DFT results

When monoclinic In₂Al₂As₃Bi (Pm) is calculated with r²SCAN, the energy of formation is -0.35 eV/atom.
We ran PBE on monoclinic cadmium manganese zinc selenide (CdMn₂ZnSe₄) (Pm) (-1.5% biaxial strain in the (100) plane) and found that its largest spin moment on one atom is 4.080 μB, its energy relative to the unstrained cell is 3.307 meV/atom and its mean in-plane stress, positive in tension is -1.338 GPa.
We ran revPBE on monoclinic tungsten iron nickel boride (W₄FeNiB₄) (C2/m) and found that its density of states within about 0.2 eV of the Fermi level is 0.406 states/eV per atom.
We ran r²SCAN on tetragonal zinc thioindate (ZnIn₂S₄) (I4̄) and found that its mean electron mass is 0.22 m_e.
We ran r²SCAN on a sheet of AlS and found that its ionization energy is 5.58 eV.
We ran MEAM (force field) on trigonal Pd-Ni compound PdNi (P3̄m1) (-3% biaxial strain in the (0001) plane) and found that its volume is 12.6 Å³/atom.
When tetragonal zirconium(IV) oxide (ZrO₂) (P4₂/nmc) (at 6 GPa) is calculated with LDA (remark: without LO-TO splitting), the top optical phonon is 687 cm-1. In experiments on ZrO2 (tetragonal, P42/nmc) at ambient pressure, the highest zone-centre phonon is 648 cm⁻¹ (powder, Raman spectroscopy).
When monoclinic Zn₄S₃Te (Cm) (-1% biaxial strain in the (001) plane) is calculated with r²SCAN (remark: doubtful), the hole mass (harmonic mean over directions) is 0.374 m_e.
We ran PBE on rhombohedral Rb₂Li₂AsBr (R3m) (on the lattice of K2Li2AsBr) and found that its calculated smallest direct gap is 0.454 eV.
When monoclinic Au-Ag-In compound Au₃Ag₄In₅ (Cm) (-0.75% biaxial strain in the (010) plane) is calculated with SevenNet-0 (machine-learned potential), the volume is 20.9 Å³/atom.
When W2TeO9 (Cmmm) (-3.6% uniaxial strain along [100], other dimensions held) is calculated with PET-OMat-S (machine-learned potential), the energy relative to the unstrained cell is 23.59 meV/atom and the uniaxial stress, positive in tension is -13.87 GPa.
We ran PBEsol on tetragonal barium calcium titanium oxide (BaCaTi₂O₆) (P4/mmm) and found that its mean electron mass is 0.55 m_e.
When GaN (P63/mmc) is calculated with RPBE (remark: doubtful), the static permittivity is 90.5. As measured, GaN (2H, P63mc) has a static permittivity of 9.9 (300 K).
We ran PET-OMat-S (machine-learned potential) on HfSi3C2Ge2 (P3m1) (at 6 GPa) and found that its volume is 14.5 Å³/atom.
When CaTiCd4Sb4 (P2/m) (-1.2% uniaxial strain along [010]) is calculated with PBE, the density of states within about 0.2 eV of the Fermi level is 0.371 states/eV per atom, the spin polarisation near the Fermi level is 79.38 % and the largest spin moment on one atom is 1.852 μB.
We ran WC on trigonal Ni-Cu-Sn compound Ni₅CuSn₆ (P3̄m1) and found that its density of states within about 0.4 eV of the Fermi level is 0.460 states/eV per atom.
When rhombohedral vanadium trifluoride (VF₃) (R3̄c) is calculated with WC, the net moment is 0.50 μB/atom.
We ran r²SCAN on hexagonal tin monophosphide (SnP) (P6₃/mmc) (started as NiAs type) and found that its mean Fermi velocity is 10.96 10⁵ m/s.
We ran MACE-MPA-0 (machine-learned potential) on HfZrO4 (I41/a) and found that its energy relative to the Pmmn structure is -0.98 meV/atom.
We ran PBE on AgTe (Pnma) (-3.6% biaxial strain in the (001) plane, other dimensions held) and found that its hole mass (harmonic mean over directions) is 0.580 m_e, its energy relative to the unstrained cell is 21.13 meV/atom and its mean in-plane stress, positive in tension is -3.752 GPa.
We ran MACE-MPA-0 (machine-learned potential) on trigonal scandium aluminum nitride (Sc₂AlN₃) (P3̄m1) (+2% uniaxial strain along [1-100]) and found that its volume is 10.6 Å³/atom.
When ScP2S4I (P4/mmm) (at 3 GPa) is calculated with PBEsol, the volume is 22.8 Å³/atom.
We ran MACE-MPA-0 (machine-learned potential) on NaLiTa2O6 (R3) and found that its shear modulus (Hill average) is 70.67 GPa, its Young's modulus (Hill average) is 172.7 GPa, its elastic constant C11 is 200.6 GPa, its elastic constant C12 is 41.05 GPa, its elastic constant C13 is 60.77 GPa and its elastic constant C33 is 206.3 GPa.
When orthorhombic tantalum ruthenium oxide (TaRu₃O₈) (Cmmm) is calculated with GFN1-xTB (tight binding) (remark: doubtful: it relaxed to a cell whose proportions differ from the given one's by over 8%), the lowest optical phonon at the zone centre (negative if imaginary) is 64.39 cm⁻¹.